DFT results

Task: estimate the DFT-PBE result for zinc blende Si₀.₅Ge₀.₅.
Answer: cell volume per atom 21.9 Å³/atom

Task: estimate the SevenNet-l3i5 (machine-learned potential) result for hexagonal NiIr₂Fe (space group P-6m2).
Answer: elastic stiffness constant C44 70.76 GPa, Poisson's ratio (Hill) 0.367, longitudinal wave speed cL in a polycrystal 5.241 km/s, transverse sound velocity vt of the polycrystalline aggregate 2.400 km/s and Debye temperature from elastic constants 346.3 K

Q: What does DFT (LDA) give for simple cubic Ge?
A: The cell volume per atom is 18.5 Å³/atom.
When Ge (Fd-3m) is measured, the volume is 22.63 Å³/atom (diffraction).

Task: estimate the DFT (r2SCAN) result for ScInAl2N4 (space group P3m1) (at 4.5 GPa).
Answer: εs 10.3